crystal & symmetry & case & experiment & method & remark & result \\
\hline
ordered Sc$_{0.5}$In$_{0.5}$N & Cm, No. 8 & - & - & BLYP & - & hole mass (harmonic mean over directions) 0.696 m_e \\
C$_{2}$N$_{2}$Se$_{2}$Sr & C2/c, No. 15 & - & - & r2SCAN & doubtful & hole mass (harmonic mean over directions) 1.811 m_e \\
BiLiO$_{3}$ & R-3c, No. 167 & - & - & PBE & doubtful & hole mass (harmonic mean over directions) 3.060 m_e \\
Pb2SnTiO6 & P21/c & +1.5% biaxial strain in the (001) plane & - & PBEsol & doubtful & hole mass (harmonic mean over directions) 0.895 m_e \\
KCuH2Te2 & Pm & - & - & PBE & - & hole mass (harmonic mean over directions) 0.484 m_e \\
O$_{6}$Si$_{2}$Sn & C2, No. 5 & (001)-plane biaxial strain: -1.6% & - & PBE & - & hole mass (harmonic mean over directions) 2.936 m_e \\
Ba$_{2}$Hf$_{2}$O$_{5}$S & I4/mmm, No. 139 & -2.25% uniaxial deformation along [110], cell otherwise fixed & - & PBE & - & hole mass (harmonic mean over directions) 0.495 m_e; energy relative to the unstrained cell 8.040 meV/atom; uniaxial stress, positive in tension -6.987 GPa \\
NaLiNb2O6 & R3 & -2.4% uniaxial strain along [0001] & - & GLLB-SC & - & hole mass (harmonic mean over directions) 3.440 m_e \\
Al$_{2}$GaN$_{4}$Sc & P-42m, No. 111 & - & - & PBEsol & - & hole mass (harmonic mean over directions) 2.646 m_e \\
Cd3ZnSe4 & Pm & +0.8% uniaxial strain along [100] & - & PBEsol & - & hole mass (harmonic mean over directions) 0.184 m_e; energy relative to the unstrained cell 0.297 meV/atom; uniaxial stress, positive in tension 0.546 GPa \\
As$_{6}$SSe$_{4}$Te$_{4}$ & - & ultrathin sheet & - & r2SCAN & doubtful & hole mass (harmonic mean over directions) 0.433 m_e \\
ordered Ga$_{0.5}$Al$_{0.5}$P & P3m1, No. 156 & +1% uniaxial deformation along [0001], cell otherwise fixed & - & PBE & - & hole mass (harmonic mean over directions) 0.304 m_e; energy relative to the unstrained cell 1.104 meV/atom; uniaxial stress, positive in tension 1.681 GPa \\
ordered Hf$_{0.25}$Ti$_{0.75}$O$_{2}$ & Cm, No. 8 & (010)-plane biaxial strain: +2.4% & - & GFN1-xTB (tight binding) & doubtful & hole mass (harmonic mean over directions) 3.355 m_e \\
MgO$_{2}$Sn & Imma, No. 74 & uniaxial strain ε = -2.4% along [010] & - & r2SCAN+D3(BJ) & doubtful & hole mass (harmonic mean over directions) 0.628 m_e \\
Ba$_{3}$O$_{9}$SnTi$_{2}$ & P4/mmm, No. 123 & - & - & PBEsol & doubtful & hole mass (harmonic mean over directions) 1.134 m_e \\
Bi$_{2}$CaMg$_{2}$ & P-3m1, No. 164 & uniaxial strain ε = +3% along [0001] & unstrained Bi2CaMg2 (P-3m1): hole mass = 0.46 m_e (single crystal, density-of-states mass from room-temperature Seebeck and Hall data) & LDA & - & hole mass (harmonic mean over directions) 0.109 m_e; energy relative to the unstrained cell 4.411 meV/atom; uniaxial stress, positive in tension 1.712 GPa \\
ordered CdS$_{0.5}$Se$_{0.5}$ & Cm, No. 8 & - & - & PBE & - & hole mass (harmonic mean over directions) 0.249 m_e \\
rock-salt SeSr & Fm-3m, No. 225 & - & - & PBEsol & - & hole mass (harmonic mean over directions) 0.401 m_e \\
Ge$_{2}$NiPtZr$_{2}$ & P-4m2, No. 115 & - & - & PBE & - & hole mass (harmonic mean over directions) 0.478 m_e \\
Ge$_{2}$HfN$_{8}$Si$_{3}$ & Pm, No. 6 & (100)-plane biaxial strain: +1.6% & - & PBE & doubtful & hole mass (harmonic mean over directions) 1.532 m_e \\
CuGaO$_{4}$Si & C2/m, No. 12 & - & - & LAK & doubtful & hole mass (harmonic mean over directions) 3.528 m_e \\
BaO$_{6}$SrZr$_{2}$ & Fm-3m, No. 225 & - & - & PBE & doubtful & hole mass (harmonic mean over directions) 1.210 m_e \\
O$_{5}$Ta$_{2}$ & Pmmn, No. 59 & -1.5% (010) biaxial strain, out-of-plane dimension fixed & - & PBE & - & hole mass (harmonic mean over directions) 2.148 m_e; energy relative to the unstrained cell 10.21 meV/atom; mean in-plane stress, positive in tension -8.072 GPa \\
ordered Hf$_{0.25}$Zr$_{0.75}$Se$_{2}$ & Amm2, No. 38 & - & - & PBEsol & doubtful: the gap is so narrow that the bands may be inverted & hole mass (harmonic mean over directions) 0.240 m_e \\